Computed values

As measured, MgV2O4 (Fd-3m) has a volume of 10.66 Å³/atom (diffraction). When spinel MgV2O4 in Fd-3m is calculated with SevenNet-0 (machine-learned potential) (remark: not the ground state), the volume is 11.2 Å³ per atom.